DFT results

We ran DFT (PBEsol) on CdCoO3 (Pm-3m) and found that its mass density is 7.164 g cm⁻³, its average nearest-neighbour interatomic distance is 2.006 Å, its lattice parameter along the a axis is 3.705 Å and its shortest Co–X distance (X any atom) is 1.852 Å. When B2 AlCo (No. 221) is calculated with DFT (PBEsol), the mass density is 6.357 g cm⁻³, the average nearest-neighbour interatomic distance is 2.443 Å, the lattice parameter along the a axis is 2.821 Å and the average distance from the Co site to its 8 nearest neighbors is 2.443 Å. As measured, AlCo (Pm-3m) has a density of 6.04 g/cm³ and a = 2.857 Å (CsCl type). When HfWZrC₃ (No. 156) is calculated with DFT (PBEsol), the mass density is 11.69 g cm⁻³, the average nearest-neighbour interatomic distance is 2.243 Å, the lattice parameter along the a axis is 3.202 Å, the c is 7.833 Å and the average distance from the Hf site to its 6 nearest neighbors is 2.282 Å. We ran rev-vdW-DF2 on ReSnS₃Se (No. 156) and found that its mass density is 6.247 g cm⁻³, its average nearest-neighbour interatomic distance is 2.519 Å, its lattice parameter along the a axis is 3.569 Å, its c is 11.57 Å and its average distance from the Re site to its 6 nearest neighbors is 2.440 Å. We ran DFT (r2SCAN) on InAlNAs (Pmm2) and found that its mass density is 5.253 g cm⁻³, its average nearest-neighbour interatomic distance is 2.144 Å, its lattice parameter along the a axis is 3.447 Å, its unit-cell edge length b is 3.914 Å, its c is 5.407 Å and its average distance from the N site to its 4 nearest neighbors is 2.101 Å. When ordered In₀.₅Ga₀.₅P₀.₅As₀.₅ (No. 156) is calculated with DFT (PBE), the mass density is 4.807 g cm⁻³, the average nearest-neighbour interatomic distance is 2.509 Å, the lattice parameter along the a axis is 4.117 Å, the c is 6.835 Å and the average distance from the As site to its 4 nearest neighbors is 2.570 Å. When TiSiC₂ (No. 156) (ordered P3m1 structure with 12% unlike-atom pairs) is calculated with DFT (PBE), the mass density is 3.516 g cm⁻³, the average nearest-neighbour interatomic distance is 1.950 Å, the lattice parameter along the a axis is 3.201 Å and the c is 21.28 Å. We ran DFT (LDA) on Ta₃HfSi₄ (No. 51) and found that its mass density is 11.08 g cm⁻³, its average nearest-neighbour interatomic distance is 2.583 Å, its lattice parameter along the a axis is 3.549 Å, its unit-cell edge length b is 7.530 Å, its c is 9.346 Å and its average distance from the Ta site to its 12 nearest neighbors is 2.841 Å. When Al2SiO5 (C2/c) is calculated with DFT (r2SCAN), the mass density is 3.994 g cm⁻³, the average nearest-neighbour interatomic distance is 1.779 Å, the lattice parameter along the a axis is 9.396 Å, the unit-cell edge length b is 4.670 Å, the c is 6.623 Å and the interaxial angle β in the conventional cell is 112.0 °. Measurements on Al2SiO5 (andalusite, Pnnm) find a density of 3145 kg/m³, or 3.145 g/cm³ (single crystal). We ran DFT (PBEsol) on GaSb (+1% [001] uniaxial strain) and found that its mass density is 5.547 g cm⁻³, its average nearest-neighbour interatomic distance is 2.650 Å, its smallest first-neighbour distance of antimony is 2.650 Å, its longest Sb bond length in the first coordination shell is 2.650 Å and its average transverse strain is -0.282 %. Experiment gives unstrained GaSb (F-43m) a density of 5.619 g/cm³ (single crystal, 293 K). We ran DFT (LDA) on ordered Sn₀.₅Si₀.₅InO₃ (No. 87) and found that its mass density is 7.276 g cm⁻³, its average nearest-neighbour interatomic distance is 1.944 Å, its lattice parameter along the a axis is 5.290 Å, its c is 7.706 Å and its average distance from the Sn site to its 6 nearest neighbors is 2.043 Å. When M-type TaLuO₄ is calculated with DFT (PBE), the mass density is 9.501 g cm⁻³, the average nearest-neighbour interatomic distance is 1.971 Å, the lattice parameter along the a axis is 6.979 Å, the unit-cell edge length b is 10.97 Å, the c is 5.070 Å and the interaxial angle β in the conventional cell is 130.9 °. As measured, TaLuO4 (phase not stated) has a density of 9.75 g/cm³. When Zr₂PbBaO₆ (No. 123) is calculated with DFT (PBE), the mass density is 6.922 g cm⁻³, the average nearest-neighbour interatomic distance is 2.275 Å, the lattice parameter along the a axis is 4.213 Å, the c is 8.420 Å and the average distance from the Zr site to its 6 nearest neighbors is 2.106 Å. We ran DFT (PBEsol) on MnNbB₂ (No. 38) and found that its mass density is 7.206 g cm⁻³, its average nearest-neighbour interatomic distance is 2.029 Å, its lattice parameter along the a axis is 3.026 Å, its unit-cell edge length b is 3.149 Å, its c is 8.195 Å and its average distance from the Nb site to its 7 nearest neighbors is 2.338 Å. When ordered Cs₀.₅K₀.₅Au (No. 123) is calculated with DFT (PBE), the mass density is 6.413 g cm⁻³, the average nearest-neighbour interatomic distance is 3.542 Å, the lattice parameter along the a axis is 4.231 Å, the c is 8.187 Å and the average distance from the K site to its 8 nearest neighbors is 3.453 Å. We ran DFT (PBEsol) on NiSb (No. 216) and found that its mass density is 6.757 g cm⁻³, its average nearest-neighbour interatomic distance is 2.433 Å, its lattice parameter along the a axis is 5.619 Å and its shortest Ni–X distance (X any atom) is 2.433 Å. In experiments on NiSb (breithauptite, P63/mmc), the density is 8.74 g/cm³ (X-ray density). We ran DFT (PBEsol) on ordered Zr₀.₅Ti₀.₅Se₂ (No. 115) and found that its mass density is 5.746 g cm⁻³, its average nearest-neighbour interatomic distance is 2.612 Å, its lattice parameter along the a axis is 4.497 Å, its c is 6.502 Å and its average distance from the Ti site to its 4 nearest neighbors is 2.582 Å. We ran rVV10 on ordered ZrSe₀.₂₅Te₁.₇₅ (No. 156) and found that its mass density is 5.952 g cm⁻³, its average nearest-neighbour interatomic distance is 2.918 Å, its lattice parameter along the a axis is 3.942 Å, its c is 27.72 Å and its average distance from the Zr site to its 6 nearest neighbors is 2.929 Å. When PbMgO₂ (No. 99) is calculated with rev-vdW-DF2, the mass density is 6.668 g cm⁻³, the average nearest-neighbour interatomic distance is 2.105 Å, the lattice parameter along the a axis is 3.955 Å, the c is 12.58 Å and the average distance from the Pb site to its 4 nearest neighbors is 2.334 Å. We ran DFT (PBEsol) on HfCoVSi2 (I-4m2) and found that its mass density is 8.096 g cm⁻³, its average nearest-neighbour interatomic distance is 2.425 Å, its lattice parameter along the a axis is 3.706 Å, its c is 10.29 Å and its average distance from the V site to its 4 nearest neighbors is 2.338 Å. When CuS₂ (No. 205) (relaxed from P21) is calculated with PBE+D3(BJ), the mass density is 4.512 g cm⁻³, the average nearest-neighbour interatomic distance is 2.158 Å, the lattice parameter along the a axis is 5.728 Å and the shortest Cu–X distance (X any atom) is 2.425 Å. As measured, it has a density of 4.24 g/cm³ (pyrite type) and a = 5.789 Å (diffraction). We ran rev-vdW-DF2 on ordered WSe₀.₅Te₁.₅ (No. 156) and found that its mass density is 9.502 g cm⁻³, its average nearest-neighbour interatomic distance is 2.677 Å, its lattice parameter along the a axis is 3.476 Å and its average distance from the W site to its 6 nearest neighbors is 2.691 Å. When α-SnSe (Pnma) is calculated with rev-vdW-DF2, the mass density is 6.013 g cm⁻³, the average nearest-neighbour interatomic distance is 2.775 Å, the lattice parameter along the a axis is 11.71 Å, the unit-cell edge length b is 4.210 Å, the c is 4.427 Å and the average distance from the Se site to its 3 nearest neighbors is 2.817 Å. In the lab, it shows a density of 6.179 g/cm³ (273 K) and a = 11.5, b = 4.15, c = 4.44 Å (orthorhombic GeS-type layered (gamma phase), ceramic, 300 K, Pnma setting, powder XRD, on the paper's own axes). When Al₆NiCoRu (No. 164) (ordered P-3m1 structure with 0% unlike-atom pairs) is calculated with DFT (PBEsol), the mass density is 4.577 g cm⁻³, the average nearest-neighbour interatomic distance is 2.439 Å, the lattice parameter along the a axis is 4.020 Å and the c is 19.73 Å. When Sn₂AgAsBr₂ (No. 187) is calculated with DFT (PBEsol), the mass density is 6.122 g cm⁻³, the average nearest-neighbour interatomic distance is 2.870 Å, the lattice parameter along the a axis is 3.972 Å, the c is 11.51 Å and the average distance from the Ag site to its 6 nearest neighbors is 2.871 Å. When layered perovskite Sr2MoO4 (I4/mmm) is calculated with DFT (r2SCAN), the mass density is 5.652 g cm⁻³, the average nearest-neighbour interatomic distance is 2.135 Å, the lattice parameter along the a axis is 3.898 Å, the c is 12.96 Å and the average distance from the Mo site to its 6 nearest neighbors is 2.004 Å. Experimentally, it has a = 3.92, c = 12.84 Å (K2MgF4 type). We ran PBE+D3(BJ) on PtSSe (P3m1) (P3m1 order with 40% unlike pairs) and found that its mass density is 9.169 g cm⁻³, its average nearest-neighbour interatomic distance is 2.454 Å, its lattice parameter along the a axis is 3.673 Å and its c is 23.72 Å. We ran rVV10 on Ta₃WSe₅Te₃ (No. 156) and found that its mass density is 8.525 g cm⁻³, its average nearest-neighbour interatomic distance is 2.689 Å, its lattice parameter along the a axis is 3.538 Å, its c is 27.03 Å and its average distance from the Ta site to its 6 nearest neighbors is 2.700 Å. When CuCs₂SbBr₆ (No. 123) is calculated with DFT (PBEsol), the mass density is 4.788 g cm⁻³, the average nearest-neighbour interatomic distance is 2.862 Å, the lattice parameter along the a axis is 5.494 Å, the c is 10.69 Å and the average distance from the Sb site to its 6 nearest neighbors is 2.761 Å. We ran DFT (PBE) on PbCuOS (Pmmm) and found that its mass density is 7.191 g cm⁻³, its average nearest-neighbour interatomic distance is 2.312 Å, its lattice parameter along the a axis is 3.942 Å, its unit-cell edge length b is 4.133 Å, its c is 4.519 Å and its average distance from the Pb site to its 8 nearest neighbors is 2.927 Å. We ran DFT (PBE) on PdPtFe₂ (No. 139) and found that its mass density is 12.33 g cm⁻³, its average nearest-neighbour interatomic distance is 2.684 Å, its lattice parameter along the a axis is 7.707 Å and its c is 7.496 Å. We ran DFT (PBE) on SnAu₂Ag (No. 216) and found that its mass density is 13.04 g cm⁻³, its average nearest-neighbour interatomic distance is 2.950 Å, its lattice parameter along the a axis is 6.812 Å and its average distance from the Au site to its 8 nearest neighbors is 2.950 Å.